[MACE-MPA-0 (machine-learned potential)] Li4Cd2SnGeS8 (Pm), at 2 GPa: volume = 21.6 Å3/atom
[SevenNet-0+D3(BJ) (machine-learned potential)] BaSr2MgSn2O8 (P-3m1) (remark: without LO-TO splitting): highest-frequency Γ mode without LO–TO splitting = 744 1/cm
[PBE] ScLaSi2O7 (C2, no. 5): calculated direct gap E_g,dir = 4.753 eV
[PBEsol] Ta2HfSrO8 (Cm, no. 8), (001)-plane biaxial strain: +0.75%: volume = 13.7 Å3/atom
[PET-MAD-S 1.6+D3(BJ) (machine-learned potential)] ordered GaP0.6As0.4 (R3m, no. 160), (0001)-plane biaxial strain: +2.4%: volume = 21.7 Å3/atom
[PBE] Ba2OTe (R-3m, no. 166), (11-20)-plane biaxial strain: -0.75% (remark: without LO-TO splitting): highest-frequency Γ mode without LO–TO splitting = 214 1/cm
[PET-OMat-S (machine-learned potential)] tetragonal lead titanate (P4mm, no. 99) (remark: doubtful: it relaxed to a cell whose proportions differ from the given one's by over 8%): volume = 14.0 Å3/atom; vs experiment: volume 12.68 Å³/atom (298 K, diffraction)
[r2SCAN] CaWO3 (Pm-3m): average DOS within approximately ±0.2 eV of the Fermi level = 0.321 states/eV per atom
[rev-vdW-DF2] AlBN2 (Pmm2, no. 25), at 3 GPa (remark: doubtful): reciprocal of the direction-averaged inverse hole effective mass = 1.085 m₀
[LDA] BaPbFeBiO6 (F-43m), no spin: calculated energy band gap = 0.00 eV
[PET-OMat-S (machine-learned potential)] ordered Zr0.25Ti1.75N (Cm, no. 8): volume = 12.9 Å3/atom
[PBE+D3(BJ)] ordered WSe1.5Te0.5 (P-3m1, no. 164) (remark: without LO-TO splitting): highest-frequency Γ mode without LO–TO splitting = 300 1/cm